Crystal; Space group; Functional; Remark; Result; experimental value
LaMn2Ge2; I4/mmm; r2SCAN; -; "largest atomic moment 3.72 μB; magnetisation 0.00 T; size of the spin polarisation at Fermi level 0.00 %; lead of parallel spins over the best other order -113 meV per magnetic atom"; ordered moment 3 μB (for Mn, 2 K, neutron diffraction), saturation moment per atom 0.6 μB (ThCr2Si2 type, powder, 4.2 K, at 20 kOe, Faraday method)
Mn4Nb3ZrSi4; Pm; r2SCAN; the magnetic order is undecided; "largest atomic moment 2.91 μB; magnetisation 0.00 T; size of the spin polarisation at Fermi level 0.00 %; lead of parallel spins over the best other order -2 meV per magnetic atom"; -
ZnCu3O4; P42/mmc; r2SCAN; -; "largest atomic moment 0.60 μB; magnetisation 0.00 T; lead of parallel spins over the best other order -32 meV per magnetic atom"; -
MnW; Pm-3m; r2SCAN; -; "largest atomic moment 2.24 μB; magnetisation 0.56 T; size of the spin polarisation at Fermi level 62 %; lead of parallel spins over the best other order 38.3 meV per magnetic atom"; -
VAsO4; I41md; r2SCAN+U; -; "largest atomic moment 1.45 μB; magnetisation 0.00 T; lead of parallel spins over the best other order -6 meV per magnetic atom"; -
CoSn2O6; P-1; r2SCAN+U+rVV10; -; "largest atomic moment 1.05 μB; magnetisation 0.00 T; lead of parallel spins over the best other order -14 meV per magnetic atom"; -
Mg4CuO5; C2/m; r2SCAN+U; -; "largest atomic moment 0.67 μB; magnetisation 0.00 T; lead of parallel spins over the best other order -34.3 meV per magnetic atom"; -
CuNiF8; C2/c; r2SCAN; -; "largest atomic moment 0.52 μB; magnetisation 0.00 T; lead of parallel spins over the best other order -9 meV per magnetic atom"; -
Pt2Fe3NaO9; P63/mcm; r2SCAN+U; -; "largest atomic moment 3.79 μB; magnetisation 0.35 T; lead of parallel spins over the best other order -227 meV per magnetic atom"; -
Ti7Co5N6; P4/mmm; r2SCAN; -; "largest atomic moment 2.22 μB; magnetisation 0.48 T; size of the spin polarisation at Fermi level 17 %; lead of parallel spins over the best other order 13 meV per magnetic atom"; -
PdMn3; Immm; r2SCAN; -; "largest atomic moment 3.93 μB; magnetisation 0.00 T; size of the spin polarisation at Fermi level 0.00 %; lead of parallel spins over the best other order -284 meV per magnetic atom"; -
Ni3SnO5; P21/m; r2SCAN+U+rVV10; -; "largest atomic moment 1.66 μB; magnetisation 0.00 T; lead of parallel spins over the best other order -101 meV per magnetic atom"; -